{"formula": "Lu2HfB6", "sg": "R-3m", "xc": "PET-OMAD-S (machine-learned potential)", "K0 [GPa]": 211}
{"formula": "TiPtSi", "sg": "F-43m", "xc": "DFT (PBEsol)", "K0 [GPa]": 180}
{"formula": "LiMg₇", "sg": "P6̄m2", "xc": "DFT (PBEsol)", "K0 [GPa]": 35}
{"formula": "SrPd₂P₂", "sg": "I4/mmm", "xc": "DFT (PBEsol)", "K0 [GPa]": 119}
{"formula": "B2 WMo", "xc": "EAM (force field)", "K0 [GPa]": 295}
{"formula": "NbIr₃", "sg": "Pm3̄m", "xc": "DFT (PBEsol)", "K0 [GPa]": 349}
{"formula": "Ti₂RuAl", "sg": "P4/mmm", "xc": "DFT (r2SCAN)", "K0 [GPa]": 163}
{"formula": "alpha-aluminium hydride", "case": "at 1.5 gigapascals", "xc": "DFT (LDA)", "K0 [GPa]": 49, "expt.": "AlH3 (R-3c): bulk modulus 45.3 GPa (powder, synchrotron X-ray diffraction in a diamond anvil cell to about 50 GPa)"}
{"formula": "A15 V₃Ir", "xc": "DFT (PBEsol)", "K0 [GPa]": 261}
{"formula": "Cd₄SeTe₃", "sg": "P4̄m2", "xc": "DFT (PBEsol)", "K0 [GPa]": 44}
{"formula": "rock-salt scandium monoantimonide", "xc": "DFT (PBEsol)", "K0 [GPa]": 72, "expt.": "bulk modulus 58 GPa (powder, synchrotron X-ray diffraction under pressure)"}
{"formula": "NbVC2", "sg": "P-6m2", "xc": "DFT (PBEsol)", "K0 [GPa]": 249}
{"formula": "MoP (molybdenum monophosphide)", "sg": "P6̄m2", "case": "at 2 gigapascals", "xc": "PET-OMAD-S (machine-learned potential)", "K0 [GPa]": 228, "expt.": "MoP (WC-type hexagonal, P-6m2): bulk modulus 213 GPa (powder, 300 K, high-pressure synchrotron XRD)"}
{"formula": "ScNi2Si2", "sg": "Fmmm", "xc": "PET-OMAD-S (machine-learned potential)", "K0 [GPa]": 147}
{"formula": "KLiTe", "sg": "P4/nmm", "xc": "DFT (PBEsol)", "K0 [GPa]": 21}
{"formula": "Zn₄S₃O", "sg": "P4̄3m", "xc": "PET-OMAD-S (machine-learned potential)", "K0 [GPa]": 88}
{"formula": "LiH (lithium hydride)", "sg": "Fm3̄m", "case": "at 10 gigapascals", "xc": "DFT (PBEsol)", "K0 [GPa]": 69, "expt.": "LiH (NaCl structure, Fm-3m) at ambient pressure: bulk modulus 35.7 GPa"}
{"formula": "rock-salt strontium monotelluride", "xc": "DFT (PBE)", "K0 [GPa]": 32, "expt.": "bulk modulus 40 GPa (powder, high-pressure X-ray diffraction)"}
{"formula": "hexagonal niobium diboride", "case": "at 6 gigapascals", "xc": "DFT (PBEsol)", "K0 [GPa]": 327}
{"formula": "ScPd₂Sn", "sg": "Fm3̄m", "case": "in the unit cell of YPd₂Sn", "xc": "PET-OMAD-S (machine-learned potential)", "K0 [GPa]": 84}
{"formula": "TiCuAl₂", "sg": "P3m1", "xc": "DFT (PBEsol)", "K0 [GPa]": 106}
{"formula": "MoRu₂Al", "sg": "Fm3̄m", "xc": "DFT (r2SCAN)", "K0 [GPa]": 262}
{"formula": "Cu₃AgI₄", "sg": "P4̄3m", "xc": "GFN1-xTB (tight binding)", "K0 [GPa]": 50}
{"formula": "B1 calcium monoselenide", "case": "at 2 gigapascals", "xc": "DFT (PBEsol)", "K0 [GPa]": 60, "expt.": "CaSe (Fm-3m) at ambient pressure: bulk modulus 51 GPa (equation of state)"}
{"formula": "GaAl3N4", "sg": "I-42m", "case": "-3% biaxial strain in the (100) plane", "xc": "DFT (PBEsol)", "K0 [GPa]": 222}
{"formula": "CaCl₂ (calcium dichloride)", "sg": "Fm3̄m", "xc": "DFT (LDA)", "K0 [GPa]": 50}
{"formula": "ferroelectric LN", "case": "at 8 gigapascals", "xc": "PET-OMAD-S (machine-learned potential)", "K0 [GPa]": 145, "expt.": "LiNbO3 (trigonal, R3c) at ambient pressure: bulk modulus 117.38 GPa (single crystal, 298 K, Hill average of single-crystal constants, adiabatic, ultrasonic pulse)"}
{"formula": "CoAuAl₂", "sg": "Fm3̄m", "xc": "DFT (PBEsol)", "K0 [GPa]": 165}
{"formula": "AlBP2", "sg": "P3m1", "case": "+1.5% uniaxial strain along [1-100]", "xc": "DFT (PBEsol)", "K0 [GPa]": 105}
{"formula": "zinc-blende gallium(III) arsenide", "sg": "F4̄3m", "case": "under uniaxial strain of -1.5% in the [110] direction", "xc": "DFT (PBEsol)", "K0 [GPa]": 72, "expt.": "unstrained GaAs (F-43m): bulk modulus 75.5 GPa (300 K, adiabatic)"}
{"formula": "TaWN", "sg": "P3m1", "xc": "DFT (r2SCAN)", "K0 [GPa]": 317}
{"formula": "zinc-blende CdS", "sg": "F-43m", "xc": "DFT (PBEsol)", "K0 [GPa]": 61, "expt.": "CdS (wurtzite, P63mc): bulk modulus 62 GPa (298 K)"}